PBEsol predicts that wurtzite cadmium selenide (remark: the highest polar mode's) has a TO phonon frequency at Γ of 169 cm⁻¹. Experiment gives CdSe (P63mc) a zone-centre TO phonon of 169.1 cm⁻¹ (wurtzite, A1, Raman). PBE gives Al3Pt2 in P-3m1 a lattice constant a of 4.237 Å and a c lattice constant of 5.238 Å. Experimentally, it has a = 4.209 Å (hexagonal). B3LYP predicts that Ce15B8N25 in R-3c has a volume of 13.3 Å3/atom. In the lab, Ce15B8N25 (R-3c) shows a volume of 13.38 Å³/atom (diffraction). r²SCAN+rVV10 gives 1T-TiSe2 in P-3m1 an isotropic shear modulus of 25.2 GPa, an isotropic modulus of elasticity E of 61.6 GPa, a Poisson's ratio of a randomly oriented polycrystal of 0.222, an elastic constant C11 of 120 GPa, an elastic constant C12 of 27.0 GPa and an elastic constant C13 of 12.8 GPa. As measured, it has a C11 of 120 GPa and a C12 of 42 GPa (trigonal, single crystal, inelastic neutron scattering). HSEsol gives ferroelectric sodium nitrite a theoretical lowest direct bandgap of 4.65 eV. Measurements on NaNO2 (Imm2) find an optical gap of 3.22 eV (77 K, optical absorption onset). BLYP gives Cd6Yb in I23 a lattice constant a of 16.327 Å. In experiments on it, a = 15.638 Å (diffraction). DD-r²SCANH with spin-orbit coupling gives chalcopyrite cadmium tin phosphide (on the r2SCAN+rVV10 structure) a theoretical lowest direct bandgap of 1.26 eV. Measurements on it find a band gap of 1.17 eV (chalcopyrite). r²SCAN+D3 gives Re2P in Pnma a volume of 13.5 Å3/atom. When it is measured, the volume is 13.62 Å³/atom (diffraction). r²SCAN predicts that Al3Ni2Ce in P6/mmm has a local spin moment on Ce of 0.58 Bohr magnetons. BEEF-vdW gives Pd(IO3)2 (palladium iodate) in Pbca a lattice constant a of 6.470 Å, a b of 6.636 Å and a c lattice constant of 14.837 Å. Experiment gives it a = 5.839, b = 6.037, c = 15.071 Å (293 K, diffraction, on the paper's own axes). LDA predicts that V2CuS4 in Fd-3m has a longitudinal wave velocity vl of 6.28 km s⁻¹, a shear wave velocity of 3.11 km s⁻¹ and a Debye temperature θD of 417 K. r²SCAN predicts that K2Cd(CN)4 (potassium tetracyanocadmate) in Fd-3m has an elastic constant C33 of 22.1 GPa, an elastic constant C44 of 2.8 GPa and an elastic constant C66 of 2.8 GPa.